DFT results

[PBEsol] Ti4W4C5 [R3m], substitutional B impurity at the C site (site 2 of 3), substitution level 1/10: substitution energy E_sub = 0.42 eV
[PBEsol] A15 Mo3Ir, substitutional Ga impurity at the Mo site, substitution level 1/24: substitution energy E_sub = -0.03 eV
[PBEsol+SOC] Fe5PtPdNi3 [P4mm]: magnetic moment per atom = 1.61 μB per atom
[PET-OMat-S (machine-learned potential)] Ge5SeS5 [P1]: bulk modulus B = 31 GPa
[r2SCAN] (100)-oriented Cu5Al2Si surface [I4/mmm], film thickness 9.4 Å: average nearest-neighbour interatomic distance = 2.481 angstrom, z_max − z_min of the slab's atomic positions = 7.880 angstrom, minimum nearest-neighbour distance = 2.418 angstrom
[SCAN+rVV10] ScFe4Al8 [I4/mmm], neutral Sc-on-Fe antisite defect, supercell of 26 atoms: density of electronic states g(E) within roughly 0.4 eV on either side of the Fermi level = 0.463 states/eV per atom, spin polarization near the Fermi level = -27.17 %, total spin magnetic moment of the cell = 11.16 Bohr magnetons, maximum local spin moment = 2.038 Bohr magnetons
[PBEsol] (11-20)-oriented LaCu2InO4 surface [P-3m1], film thickness 9.0 Å: CBM depth below vacuum = 3.48 eV
[r2SCAN] (100)-oriented AuAsTe surface [C2/m], film thickness 5.9 Å: surface energy σ = 0.24 J/m²
[HISS] Ta4Al2CN [P-3m1], (11-20) surface, 4.5 Å film: E_vac − EF = 3.83 eV
[PBEsol] Mn8Al7As [I4/mmm], close pair (remark: doubtful): pair interaction energy E_int (negative values indicate attraction) = -0.168 eV
[r2SCAN] Sc4HfNi5 [P4/mmm]: density of electronic states g(E) within roughly 0.2 eV on either side of the Fermi level = 0.704 states/eV per atom
[r2SCAN+SOC] RuNi3Al4 [Cmmm], substitutional Au impurity at the Ru site, substitution level 1/4 (remark: doubtful: it includes the strain energy of another functional's geometry): substitution energy E_sub = 1.26 eV
[PBEsol] ScAgTiSeS3 [C2/m]: volume = 20.5 Å^3/atom
[r2SCAN] okayamalite (Ca2B2SiO7): lattice parameter a = 7.103 angstrom, cell length c = 4.806 angstrom; vs measured: a = 7.125, c = 4.818 Å (diffraction)
[HSE06] Ca2MgZn4Al3 [P-4m2], neutral Zn-on-Al antisite defect (5-fold site), 30-site supercell, all Δμ = 0 relative to the elemental phases (remark: doubtful: it includes the strain energy of another functional's geometry): E_form = 0.10 eV
[EAM (force field)] Cu8Al [I4/mmm]: C44 = 83.24 GPa, Poisson's ratio νH in the Hill approximation = 0.342, longitudinal wave velocity of the polycrystalline aggregate = 5.070 km s⁻¹, polycrystalline transverse sound velocity = 2.485 km s⁻¹, θD^el = 363.3 K